* TaW3Mo16N10 (space group Imm2): r2SCAN volume per atom 12.1 Å³/atom
* Mg2RuF6 (space group P42/mnm): r2SCAN volume per atom 11.5 Å³/atom
* cubic Ca2Sn (space group Fm-3m): r²SCAN+rVV10 volume per atom 35.4 Å³/atom
* CsZr2W7Si18N36 (space group P-6m2, hexagonal): r2SCAN volume per atom 13.6 Å³/atom
* SrGe2O5 (space group Cmce, orthorhombic): HSE06 volume per atom 11.5 Å³/atom
* Ti2MoB4C (space group R3m, rhombohedral), non-spin-polarized: r2SCAN volume per atom 8.9 Å³/atom
* Tm6CuSb2 (space group P-62m, hexagonal): r2SCAN volume per atom 25.7 Å³/atom
* H-LaBO3 (space group P21/m): r2SCAN volume per atom 12.9 Å³/atom; vs measured: volume = 12.86 Å³/atom (diffraction)
* CaLaMgPN4 (space group I-4, tetragonal): r2SCAN volume per atom 13.1 Å³/atom
* Sr8O7 (space group P4/mmm, tetragonal): r²SCAN+rVV10 volume per atom 18.6 Å³/atom
* TiIr7 (space group Fm-3m): r2SCAN volume per atom 14.2 Å³/atom
* NaPb14GdTe24 (space group P1, triclinic): r²SCAN+rVV10 volume per atom 33.8 Å³/atom